First-principles data

AFQMC on the volume (with the RPA's size correction) predicts that ZnAlON [Pca21] has a volume by AFQMC of 11.13 Å³ per atom, a correction by AFQMC to the volume of 1.1 % and a bulk modulus by AFQMC of 185.9 GPa.

As measured, ZnCN2 (I-42d) has a volume of 13.16 Å³/atom (293 K, diffraction). AFQMC on the volume (with the RPA's size correction) predicts that ZnCN2 [No. 122] has a volume by AFQMC of 13.16 Å³ per atom, a correction by AFQMC to the volume of 0.8 % and a bulk modulus by AFQMC of 58 GPa.

AFQMC on the volume (with the RPA's size correction) gives RbSbO2 [No. 15] a volume by AFQMC of 20.44 Å³ per atom and a correction by AFQMC to the volume of -3.1 %.

AFQMC on the volume (with the RPA's size correction) gives calcium tin fluoride (CaSnF6) [No. 225] a volume by AFQMC of 18.52 Å³ per atom, a correction by AFQMC to the volume of -0.1 % and a bulk modulus by AFQMC of 61.2 GPa.

AFQMC on the volume (with the RPA's size correction) gives NaAsF6 [Fm-3m] a volume by AFQMC of 15.77 Å³ per atom and a correction by AFQMC to the volume of -1.8 %.

AFQMC on the volume (with the RPA's size correction and r2SCAN's curve) gives magnesium cadmium zinc selenide (MgCdZn2Se4) [No. 121] a volume by AFQMC of 24.77 Å³ per atom and a bulk modulus by AFQMC of 59 GPa.

AFQMC on the volume (with the RPA's size correction) predicts that MgSnO3 [R3c] has a volume by AFQMC of 11.07 Å³ per atom, a correction by AFQMC to the volume of -0.4 % and a bulk modulus by AFQMC of 175.7 GPa.

AFQMC on the volume (with the RPA's size correction and r2SCAN's curve) gives lithium calcium arsenide (LiCaAs) [No. 62] a volume by AFQMC of 20.54 Å³ per atom and a bulk modulus by AFQMC of 40 GPa.

Experiment gives KAgSe (P4/nmm) a volume of 25.84 Å³/atom (diffraction). AFQMC on the volume (with the RPA's size correction) gives potassium silver selenide (KAgSe) [No. 129] a volume by AFQMC of 25.53 Å³ per atom and a correction by AFQMC to the volume of 0.6 %.

AFQMC on the volume (with the RPA's size correction) predicts that chalcopyrite SnBeP2 has a volume by AFQMC of 19.58 Å³ per atom, a correction by AFQMC to the volume of -1.5 % and a bulk modulus by AFQMC of 83 GPa.

AFQMC on the volume (with the RPA's size correction) predicts that ilmenite-type SnZnO3 [No. 148] has a volume by AFQMC of 11.36 Å³ per atom, a correction by AFQMC to the volume of -0.4 % and a bulk modulus by AFQMC of 157.7 GPa.

AFQMC on the volume (with the RPA's size correction) gives zinc beryllium selenide (ZnBe3Se4) [No. 121] a volume by AFQMC of 18.32 Å³ per atom, a correction by AFQMC to the volume of -0.9 % and a bulk modulus by AFQMC of 79.7 GPa.

AFQMC on the volume (with the RPA's size correction) predicts that titanium tin oxide (TiSnO4) [No. 113] has a volume by AFQMC of 11.14 Å³ per atom, a correction by AFQMC to the volume of -1.1 % and a bulk modulus by AFQMC of 224.7 GPa.

AFQMC on the volume (with the RPA's size correction) predicts that lithium aluminum hydride (Li5AlH8) [No. 65] has a volume by AFQMC of 8.98 Å³ per atom and a correction by AFQMC to the volume of -1.0 %.

AFQMC on the volume (with the RPA's size correction) gives zinc beryllium oxide (ZnBeO2) [No. 33] a volume by AFQMC of 9.08 Å³ per atom, a correction by AFQMC to the volume of 0.9 % and a bulk modulus by AFQMC of 168 GPa.

AFQMC on the volume (with the RPA's size correction) predicts that YAgHg2F8 [I422] has a volume by AFQMC of 14.20 Å³ per atom and a correction by AFQMC to the volume of -1.0 %.

In the lab, NaSbO3 (R-3) shows a volume of 12.92 Å³/atom (diffraction). AFQMC on the volume (with the RPA's size correction) predicts that ilmenite NaSbO3 has a volume by AFQMC of 12.94 Å³ per atom, a correction by AFQMC to the volume of -0.2 % and a bulk modulus by AFQMC of 75 GPa.